Simulation summary

As measured, LaOBr (tetragonal, P4/nmm) has a refractive index of 2 (Tb- or Tm-doped phosphor). PBEsol, of the electrons alone predicts that LaOBr (lanthanum oxide bromide) (space group P4/nmm) has a refraction index of 2.215 and a Δn of 0.053.
PBE predicts that BeB2C2 (space group I4/mcm) has a crystal density of 2.00 g/cm^3, an E_compound − E_competing phases of 371 meV atom⁻¹ and a cohesion energy of 6.14 eV/atom.
r2SCAN with spin-orbit coupling gives CsAgBi3 (space group I4mm) an average spin splitting at the Fermi level (r2SCAN) of 265 meV.
Boltzmann equation in PET-OMat (on a structure that the potential relaxed and DFT didn't) gives PaNiGa (space group F-43m) (temperature: 300) a mean lattice thermal conductivity κL at 300 K (BTE, machine learning potential) of 6.00 W m⁻¹ K⁻¹, a lattice thermal conductivity along the most conductive direction at 300 K from the Boltzmann transport equation with a machine-learned potential of 6.00 W m⁻¹ K⁻¹, a lowest directional lattice thermal conductivity at 300 K from the Boltzmann transport equation with a machine-learning interatomic potential of 6.00 W m⁻¹ K⁻¹, a κL anisotropy (max/min) at 300 K from the phonon BTE with an ML potential of 1.00, an average lattice thermal conductivity without isotope scattering at 300 K from the Boltzmann transport equation with a machine-learned interatomic potential of 6.10 W m⁻¹ K⁻¹ and an avg. phonon linewidth/frequency (300 K, BTE, ML potential) of 1.5 %.
Pollmann-Büttner model on r2SCAN+rVV10, with the ions' screening predicts that Li2GaAlO4 (space group P21) has a direct-exciton EB with ionic screening included of 0.2931 eV and a direct-exciton radius r_exc including lattice polarization of 4.7 Å.
r2SCAN predicts that CaTi3Bi4 (space group Fmmm) has a crystal density of 8.68 g/cm^3, an E_compound − E_competing phases of -51 meV atom⁻¹, a cohesion energy of 3.61 eV/atom and a density of states at the Fermi level of 0.34 per eV per atom.
HSE06+D3 predicts that HgIF (space group I212121) has a formation energy from the elements of -0.85 eV/atom.
r2SCAN, from the Fermi surface predicts that RbHg2 (space group Imma) has an average plasma frequency of 3.47 eV.
r2SCAN+rVV10 gives Cs3Be2I7 (space group P63) a formation energy from the elements of -1.22 eV/atom.
r2SCAN+rVV10 gives GeAsP (space group Pmc21) a magnetization M of 0.00 μ_B/atom.
r2SCAN+rVV10 gives TbOCl (terbium oxide chloride) (space group R-3m) (remark: 4f levels left out) a calculated ΔE (lowest direct gap − fundamental gap, free-standing 1L) of 0.29 eV, an ionisation energy of a free-standing layer of 8.35 eV, a work function difference ΔΦ between the two faces of a free-standing layer of 0.00 eV, a calculated band gap increase from bulk to freestanding monolayer of 0.10 eV and an energy per unit area required to peel a layer from the bulk of 13.2 meV Å⁻².
r2SCAN+rVV10 gives ordered Hg0.5Cd0.5O (space group R-3m) a DOS effective mass of electrons mde of 0.35 mₑ, an electron effective mass in the lightest direction of 0.24 mₑ, a maximum directional electron effective mass of 0.43 mₑ, an interband spacing to the next-higher band at the electron band edge of 4.21 eV, a hole DOS mass of 5.71 mₑ and an effective hole mass mh* along the direction of smallest mass of 0.98 mₑ.
r2SCAN+D4 predicts that TaNbNF7 (space group Ima2) has a crystal density of 4.75 g/cm^3.
a learned potential, which relaxed it where DFT didn't gives ScNb4GaSi2 (space group C2/m) a volume from machine-learning force field relaxation without DFT refinement of 16.68 Å^3/atom, a formation energy from geometry optimization with a machine learning interatomic potential alone of -0.619 eV/atom and a ML-predicted energy above hull at the ML-relaxed geometry of 39 meV atom⁻¹.
r2SCAN predicts that LiBaIn2P3 (space group P63/mmc) has a magnetization M of 0.00 μ_B/atom.
r2SCAN gives Sc2Ni12P7 (space group P-6) a formation energy from the elements of -0.80 eV/atom.
In experiments on LiCl (Fm-3m), the formation enthalpy is -408.3 kJ/mol (at 298 K). r2SCAN gives LiCl (space group P63/mmc) a formation energy from the elements of -2.06 eV/atom.
In the lab, CdP2 (Pna21) shows a density of 4.19 g/cm³ (α, single crystal, directly measured density). r2SCAN gives CdP2 (cadmium diphosphide) (space group Pna21) a crystal density of 4.12 g/cm^3, an E_compound − E_competing phases of -45 meV atom⁻¹ and a cohesion energy of 2.82 eV/atom.
r2SCAN+rVV10 predicts that LaPtAlSi (space group Cmcm) has a crystal density of 7.98 g/cm^3, a cohesion energy of 5.84 eV/atom and a density of states at the Fermi level of 0.60 per eV per atom.
anisotropic Eliashberg theory in PBEsol gives Co2AlSi3 (space group P-4m2) an anisotropic Eliashberg Tc of 3.0 K.
PBEsol gives NaAlS2 (space group I4/mcm) a formation energy from the elements of -1.19 eV/atom.
In the lab, Ba3SiO (orthorhombic inverse perovskite, Pnma) shows a band gap of 0.62 eV (ceramic, 300 K, diffuse reflectance). DD-r2SCANH with spin-orbit coupling predicts that Ba3SiO (space group R-3c) has a calculated Eg of 0.50 eV.
r2SCAN gives YbGa6 (space group P4/nbm) a formation energy from the elements of -0.31 eV/atom.
As measured, TlAuCl4 (C2/c) has a volume of 28.26 Å³/atom (diffraction). r2SCAN+rVV10 predicts that TlAuCl4 (thallium tetrachloroaurate) (space group C2/c) has a cell volume per atom of 27.1 Å^3/atom.